AlAuS2 [P4_2/m, tetragonal] / rev-vdW-DF2 / hole mass (harmonic mean over directions) 0.763 m_e / shear modulus (Hill average) 9.29 GPa / Young's modulus (Hill average) 23.44 GPa / energy relative to the R-3m structure 106.0 meV/atom / Poisson's ratio (Hill average) 0.261
AlGa4ScP6 [P3m1, trigonal] / DFT-HSE06 / calculated band gap 1.71 eV
scandium(III) selenide [Immm, orthorhombic], +1% strain along [010], no Poisson relaxation / PET-OMat-S (machine-learned potential) (remark: without LO-TO splitting) / highest zone-center phonon 267 cm⁻¹
HfZnO3 [R3c, rhombohedral] / SevenNet-l3i5 (machine-learned potential) / elastic constant C44 69.98 GPa / Poisson's ratio (Hill average) 0.288 / longitudinal speed of sound in a polycrystal 5.460 km/s / transverse speed of sound in a polycrystal 2.980 km/s / elastic Debye temperature 433.6 K
Sn8PtCu [C222, orthorhombic] / PET-MAD-S 1.6 (machine-learned potential) / bulk modulus 55 GPa
AgCo2Ru [P3m1, trigonal] / optB86b-vdW / formation energy 0.30 eV per atom
Co3Fe2Ge [P-3m1, trigonal] / HSEsol / volume 11.4 Å³ per atom
RbCs2SbF6 [R3, rhombohedral] / DFT-r2SCAN / static dielectric constant 8.6
ordered Cs0.5Na0.5MgSb0.5As0.5 [Imm2, orthorhombic] / DFT-PBEsol (remark: doubtful) / mean electronic relative permittivity 7.870 / long-wavelength refractive index (mean over directions) 2.805
LaCaN4 [C2, monoclinic] / DFT-PBEsol / volume 13.5 Å³ per atom
Ta3S [Pm-3n, cubic] / OFR2 / volume 16.3 Å³ per atom
Zn2MgO3 [P6_3mc, hexagonal] / PET-MAD-S 1.6 (machine-learned potential) / mean lattice thermal conductivity at 300 K 35.17 W/(m K) / lattice thermal conductivity across the c axis at 300 K 38.41 W/(m K) / lattice thermal conductivity along the c axis at 300 K 28.70 W/(m K) / mean lattice thermal conductivity at 300 K with a single isotope of each element 38.51 W/(m K)
Sc5SbAs4 [Immm] / DFT-r2SCAN (remark: without LO-TO splitting) / highest zone-center phonon 289 cm⁻¹
AuMgNaF6 [P312, trigonal] / DFT-r2SCAN (remark: doubtful: two programs disagree under PBEsol) / lattice constant c 4.673 Å
scheelite-type barium tungstate [I4_1/a, tetragonal], at 6 GPa / DFT-r2SCAN / lattice constant a 5.531 Å / lattice constant c 12.19 Å / density 6.858 g/cm³ / mean distance to the nearest neighbour 1.924 Å / shortest distance from W to its first shell of neighbours 1.778 Å / longest distance from W to its first shell of neighbours 1.778 Å; vs experimental value: BaWO4 (tetragonal, I41/a) at ambient pressure: a = 5.65, c = 12.725 Å, density 6.4 g/cm³
RbTl2NbSe4 [I-42m] / DFT-PBEsol / bulk modulus 20 GPa
carbon dioxide [P4_2/mnm, tetragonal] / HSE06+D3 (remark: doubtful: two programs disagree under rVV10) / volume 15.1 Å³ per atom; vs experimental value: CO2 (Pa-3): volume 14.82 Å³/atom (150 K, diffraction)
BiIn2Pt4Ti4Sb [I-4, tetragonal] / B1WC / calculated band gap 1.54 eV
ScBe5 [P6/mmm, hexagonal] / DFT-PBEsol / formation energy -0.20 eV per atom
orthorhombic vanadium(V) oxide [Pmmn, orthorhombic], +1.5% (100) biaxial strain / r²SCAN+D3(BJ) / volume 12.7 Å³ per atom; vs experimental value: unstrained V2O5 (Pmmn): volume 12.65 Å³/atom (diffraction)
BSF [P3m1, trigonal] / rev-vdW-DF2 / lowest optical phonon at the zone centre (negative if imaginary) 241.5 cm⁻¹ / mean lattice thermal conductivity at 300 K 22.90 W/(m K) / lattice thermal conductivity across the c axis at 300 K 33.06 W/(m K) / lattice thermal conductivity along the c axis at 300 K 2.573 W/(m K) / mean lattice thermal conductivity at 300 K with a single isotope of each element 23.34 W/(m K)
Ti2Co [I4/mcm] / WC / density of states within about 0.4 eV of the Fermi level 1.328 states/eV per atom
Cd2K3Cl7 [I4/mmm, tetragonal] / DFT-r2SCAN / electron effective mass 0.46 electron masses
CdZn2BeSeTe3 [Pm, monoclinic], at 8 GPa / HSE12 / calculated smallest direct gap 2.317 eV